Simulation summary

Formula; Space group; System; measured; Theory; Remark; Result
tetragonal VCuLi2O4; I-42m; -; -; r2SCAN+rVV10; -; volume per atom 10.6 Å3/atom
monoclinic Ti2O3(OH)2·2H2O; P21/m; -; -; r2SCAN+rVV10; -; magnetic moment per atom 0.00 Bohr magnetons per atom
orthorhombic Re4NdSi2; Cmmm; -; -; DFT (PBEsol); -; "constant-volume pressure rise per kelvin at 300 K from DFT-PBEsol 3.17 MPa/K; absolute value of the mean linear thermal expansion coefficient at 300 K (PBEsol) 5.7 ppm/K"
tetragonal La4O5Br2; P-4m2; -; -; DFT (r2SCAN); -; formation energy from the elements -3.41 eV/atom
rhombohedral AlLuF6; R-3; -; -; HSE06, on the structure from r2SCAN; -; electronic contribution to the relative permittivity at the HSE06 level 1.93
ZrTaB2; Amm2; -; -; DFT (r2SCAN); -; volume per atom 12.3 Å3/atom
BNH; P3m1; -; -; r2SCAN+D4; -; magnetic moment per atom 0.00 Bohr magnetons per atom
cubic NiBa2; Pa-3; -; -; DFT (r2SCAN); -; "theoretical density 4.80 g/cm3; E_coh 2.77 eV/atom; Fermi-level density of states 0.51 per eV per atom"
BaPtF6; R-3; -; -; DFT (r2SCAN); -; "slope of wavenumber versus pressure for the highest mode at the Brillouin zone centre 3.60 cm⁻¹ per GPa; mode Grüneisen parameter γ_i for the highest zone-centre optical mode 0.27; pressure coefficient of the highest-frequency Raman mode 3.60 cm⁻¹ per GPa; minimum Grüneisen parameter of zone-center modes above 50 cm⁻¹ 0.27; bulk modulus under hydrostatic pressure 44 GPa; ω_max(Γ) without LO-TO splitting 598 cm⁻¹"
trigonal SnRh2Th3Sb2; P3m1; -; -; hybrid DFT (HSE06); -; theoretical minimum direct energy gap 0.62 eV
orthorhombic LiRbS; Pnma; -; -; DFT (r2SCAN); -; "theoretical density 2.58 g/cm3; formation energy ΔE_cp relative to the most competing phases 23 meV per atom; E_coh 3.13 eV/atom"
tetragonal BeKAs; P4/nmm; -; -; hybrid DFT (HSE06); -; theoretical E_gap 1.63 eV
IrBr2F2; Cmmm; -; -; DFT (r2SCAN); -; "smallest eigenvalue of the plasma frequency tensor 2.01 eV; planar-surface α_s 74 %; plasmonic quality factor −ε_1/ε_2 at 1550 nm 0.52; reflectivity at 1550 nm 64 %; ΔR between polarizations at 1550 nm 44 points"
tetragonal KICl4; I4/mcm; -; KICl4 (P21/c): volume 32.35 Å³/atom (diffraction); r2SCAN+rVV10; -; volume per atom 30.7 Å3/atom
monoclinic VSbO4; C2/c; -; VSbO4 (P42/mnm): density 5980 kg/m³; r2SCAN+rVV10; -; "theoretical density 5.12 g/cm3; E_coh 5.24 eV/atom"
cubic NiK2F6; Fm-3m; -; -; hybrid DFT (HSE06); -; volume per atom 15.4 Å3/atom
wurtzite BeS; P63mc; temperature: 300, carriers: electrons, doping: 19; -; DFT (r2SCAN); -; "electron mobility μ_e at 300 K along the second-highest-mobility axis (AMSET) 441 cm²/Vs; fraction of electron scattering due to polar phonons in the pure crystal at 300 K 81 %; AMSET-calculated mobility at 300 K for an electron concentration of 10¹⁹ cm⁻³ 117 cm²/Vs; electron conductivity σ_n at 300 K (10¹⁹ electrons/cm³, AMSET) 187 S/cm; peak n-type ZT at 300 K with an assumed lattice thermal conductivity 0.32; deformation potential constant E_1 for electrons 3.2 eV"
trigonal Ga2Mg3N4; P-3m1; -; -; DFT (r2SCAN); without LO-TO splitting; highest Γ-point phonon frequency 770 cm⁻¹
wurtzite ZnTe; P63mc; -; -; r2SCAN with spin-orbit coupling; -; "single-axis share of the spin texture at the conduction band minimum in r²SCAN 50 %; valence-band-edge valley splitting calculated with r²SCAN 0.000 meV"
rhombohedral FeNi3Li4O8; R-3m; -; -; r2SCAN+U; -; magnetic moment per atom 0.12 Bohr magnetons per atom
tetragonal AuAgSc; I4mm; -; -; DFT (r2SCAN); -; electron-phonon resistivity at 300 K 10.0 μΩ·cm
monoclinic ZnLa2GeN4; P21/m; -; -; hybrid DFT (HSE06); -; theoretical E_gap 1.45 eV
infinite-layer FeSrO2; -; -; -; r2SCAN+rVV10; -; "theoretical density 5.37 g/cm3; formation energy ΔE_cp relative to the most competing phases 72 meV per atom; E_coh 5.43 eV/atom"
rhombohedral KCs2SbF6; R3m; -; -; DFT (r2SCAN); -; theoretical E_gap 4.62 eV